| crystal | symmetry | measured | functional | remark | net magnetic moment μ [μ_B/atom] |
|---|---|---|---|---|---|
| Na3BiO3 | R-3 | - | GGA-PBE | - | 0.00 |
| PrPt3B | P4mm | - | r2SCAN meta-GGA | 4f moments left out | 0.00 |
| FeCrO4 | Cmmm | - | r2SCAN+U | - | 0.00 |
| hexagonal Li3P | - | - | r2SCAN meta-GGA | - | 0.00 |
| Ta4NiP | I422 | - | r2SCAN meta-GGA | - | 0.00 |
| CeYPt4 | F-43m | - | r2SCAN meta-GGA | the magnetic order is undecided | 0.16 |
| Sr3AsN | Pnma | - | r2SCAN meta-GGA | - | 0.00 |
| Cr2WN4 | Fd-3m | - | r2SCAN meta-GGA | - | 0.00 |
| Sr3Rh4Pd2Zn6 | I4/mmm | - | r2SCAN+rVV10 | - | 0.00 |
| CoI2 | I-42d | - | r2SCAN+U+rVV10 | - | 0.00 |
| Ni4MnS4 | P-42m | - | r2SCAN+rVV10 | - | 0.11 |
| GdNi3 | R-3m | saturation moment per atom = 1.637 μB | r2SCAN meta-GGA | - | 1.64 |
| PtRuO4 | Cmmm | - | r2SCAN meta-GGA | - | 0.00 |
| U3O6F | C2/m | - | r2SCAN meta-GGA | - | 0.00 |
| TiBe2Si | R-3m | - | r2SCAN meta-GGA | - | 0.00 |
| cubic K2SnBr6 | Fm-3m | - | HSEsol | - | 0.00 |
| Hf3BeN | Cmcm | - | r2SCAN meta-GGA | - | 0.00 |
| OsBeSi | Fdd2 | - | r2SCAN meta-GGA | - | 0.00 |
| ZnReN2 | P6_3/mmc | - | r2SCAN meta-GGA | - | 0.00 |
| monoclinic Pm2O3 | - | - | r2SCAN meta-GGA | 4f moments left out | 0.00 |
| NaCu2Mo2Cl9 | P-6 | - | r2SCAN meta-GGA | - | 0.29 |
| CrAsO3 | Pnma | - | GGA-PBE | - | 0.00 |
| BaRhO3 | Pm-3m | - | r2SCAN meta-GGA | - | 0.29 |
| CsVO2 | I-42d | - | r2SCAN+U+rVV10 | - | 0.50 |
| NaCu2F6 | C2/c | - | r2SCAN meta-GGA | - | 0.00 |
| LaPtAu | C2/m | - | GGA-PBE | - | 0.00 |
| NbIBr3 | Cc | - | r2SCAN+D4 | - | 0.00 |
| Ti4FeSiSb2 | I4/mcm | - | GGA-PBE | - | 0.00 |
| KBePO4 | P6_3 | - | r2SCAN meta-GGA | - | 0.00 |
| V3Al | Pm-3m | - | r2SCAN meta-GGA | - | 0.32 |
| HfNiB4 | Cmmm | - | r2SCAN meta-GGA | - | 0.00 |
| Ca2MnO3 | Fddd | - | HSE06 hybrid DFT | - | 0.00 |